DFT results

Task: estimate the PBEsol result for Pb2CdS2Se in P3m1, #156 (remark: without LO-TO splitting).
Answer: highest Γ-point phonon frequency 234 cm-1

Q: What does MACE-MPA-0 (machine-learned potential) give for copper cobalt tin selenide in Fmm2, #42?
A: The volume per atom is 23.0 A^3/atom.
Experimentally, Cu2CoSnSe4 (I-42m) has a volume of 22.72 Å³/atom (diffraction).

Task: estimate the HSE03 result for Na2VAlO4 in C2/m, #12 (spins alternating (001) planes).
Answer: calculated electronic band gap 2.50 eV

Q: What does r2SCAN give for YPdCd in F-43m, #216?
A: The incompressibility is 76 GPa.

Task: estimate the rVV10 result for ordered BiTe0.5Se0.5 in P3m1, #156 (on the lattice of Sb2TeSe).
Answer: mean nearest-neighbour distance 3.043 Å and mean first-shell distance at the Bi site 3.060 Å

Q: What does PBEsol give for WNb in P21/m?
A: The volume per atom is 16.4 A^3/atom.

Task: estimate the r2SCAN result for CoAu2AgSn4 in P2/m, #10.
Answer: density of states N(E) averaged over approximately EF ± 0.2 eV 0.389 states/eV per atom, spin polarization near EF -13.00 % and largest atomic spin magnetic moment 0.853 μ_B

Q: What does PBEsol0 give for Bi4AsO4Br in C2/m?
A: The calculated electronic band gap is 1.18 eV.